Calculated properties

1. zinc-blende BiGa (F-43m), substitutional Se on the Bi site, 25% Se substitution: GGA-PBEsol (remark: doubtful) near-Fermi-level density of states (DOS, window half-width ≈ 0.4 eV) 0.256 states/eV per atom
2. alpha-cristobalite SiO2 (P41212): HSE calculated E_g (direct) 7.359 eV; vs observed: SiO2 (P42/mnm): optical gap = 8.75 eV (single crystal, 290 K, optical absorption threshold)
3. Rb4HCl3 (P4/mmm), (110) surface, 12.9 Å film: GGA-PBEsol IP 3.93 eV
4. tetragonal ZrOS (P4/nmm): PBE0 calculated E_gap 2.36 eV
5. SnCu2S3 (Cc): GGA-PBEsol V/N 19.5 Å³ per atom; vs observed: volume = 20.06 Å³/atom (293 K, diffraction)
6. ScYN2 (C2/m): GGA-PBE bulk modulus B 172 GPa
7. PtSnS2Se2 (Pm): SevenNet-l3i5+D3(BJ) (machine-learned potential) formation energy per atom -0.43 eV/atom
8. Sc3Ga5BAl3N12 (P31m): GGA-PBEsol V/N 11.3 Å³ per atom
9. orthorhombic TiBaO3, substitutional Ga on the Ti site, 16.7% Ga substitution: GGA-PBE lattice parameter a 3.971 Å, length of lattice vector b 5.858 Å, unit-cell edge length c 5.859 Å, avg. dopant–NN distance (4 neighbors) 1.998 Å, volume change per atom 0.801 %
10. Ga4AlAs5 (Imm2), (100) surface, 6.0 Å film: GGA-PBE electron affinity (EA) 4.80 eV
11. MoSeTe (P-3m1), nanosheet, 2 layers thick: HSE06@PBE calculated E_g (direct) 1.863 eV
12. In5Al3P2Sb6 (Pm), Si substituting for P (next to 3 Al and 1 In), 1 in 4: GGA-PBEsol lattice parameter a 8.797 Å, length of lattice vector b 4.350 Å, unit-cell edge length c 12.53 Å, avg. dopant–NN distance (4 neighbors) 2.503 Å, volume change per atom 0.264 %
13. Mo4STe7 (P3m1), neutral Cu in an interstitial position, 36 atoms per supercell, pure elements as reference: RPBE (remark: doubtful: it includes the strain energy of another functional's geometry) defect formation energy 0.97 eV
14. TiNbO4 (I-4m2): revPBE (remark: doubtful: it includes the strain energy of another functional's geometry) formation energy per atom -2.68 eV/atom
15. MnP-type IrSi (Pnma), (001) surface, 6.3 Å film: GGA-PBEsol specific surface energy 2.42 J m-2
16. WHfN2 (P-6m2), (11-20)-oriented surface, thickness t = 8.8 Å: GGA-PBEsol near-Fermi-level density of states (DOS, window half-width ≈ 0.2 eV) 0.458 states/eV per atom
17. NiCoFe2 (P4/mmm), (1 1 0)-oriented surface, thickness t = 5.1 Å: DFT-LDA specific surface energy 3.16 J m-2
18. 312 MAX phase Ti3C2Ge, substitutional Sn on the Ge site, 25% Sn substitution: GGA-PBEsol lattice parameter a 3.078 Å, unit-cell edge length c 17.92 Å, avg. dopant–NN distance (12 neighbors) 3.007 Å, volume change per atom 2.021 %
19. MgNaAs (P4/nmm), (1 0 0)-oriented surface, thickness t = 10.9 Å: LAK IP 4.39 eV
20. CoTi (Pm-3m), (1 1 0)-oriented surface, thickness t = 10.4 Å: GGA-PBEsol (remark: doubtful) spin polarisation of the electronic states near the Fermi level 1.44 %
21. NiO (Fm-3m), (001) surface, 4.1 Å film: r²SCAN (remark: not the ground state) IP 3.77 eV; vs observed: NiO (Fm-3m): ionisation energy = 5.4 eV
22. Al2TaTi (Pmmm), substitutional Hf on the Ta site, site fraction 1/8: GGA-PBEsol energy of substitution -0.15 eV
23. MoNbN2 (P-6m2): GGA-PBE near-Fermi-level density of states (DOS, window half-width ≈ 0.2 eV) 0.450 states/eV per atom, average Fermi velocity 3.976 10⁵ m/s
24. ZrHfAl4C5 (R3m), neutral Al monovacancy (site 1 of 4), 33 atoms per supercell, pure elements as reference: PET-OMAD-S (machine-learned potential) defect formation energy 6.40 eV
25. Heusler MnCo2Si (Fm-3m), (110) surface, 7.9 Å film: GGA-PBEsol near-Fermi-level density of states (DOS, window half-width ≈ 0.2 eV) 0.699 states/eV per atom, spin polarisation of the electronic states near the Fermi level 18.51 %, largest on-site spin moment 3.256 Bohr magnetons
26. AuPd (P-6m2), (11-20)-oriented surface, thickness t = 5.6 Å: GGA-PBE work function Φ 5.19 eV
27. SrSn4 (Cmcm): MACE-MPA-0 (machine-learned potential) V/N 29.3 Å³ per atom; vs observed: volume = 28.32 Å³/atom (293 K, diffraction)
28. Sb2Te3 (Pnma), nanosheet, 2 layers thick: PBEsol+D3 (remark: doubtful) direction-averaged hole mass m_h (harmonic mean) 0.660 m₀
29. Sn2GeSiO8 (C2): r²SCAN calculated E_gap 3.30 eV
30. γ-P3N5 (Imm2), (1 0 0)-oriented surface, thickness t = 6.5 Å: r²SCAN average nearest-neighbor distance ⟨d_NN⟩ 1.620 Å, geometric slab thickness excluding atomic radii 5.509 Å, shortest nearest-neighbor distance 1.537 Å
31. BiSb3Se2Te4 (Cm), (010) surface, 8.4 Å film: GGA-PBE specific surface energy 0.20 J m-2
32. WMoSe2Te2 (Pm), sheet, 2 layers: optB88-vdW calculated E_g (direct) 1.172 eV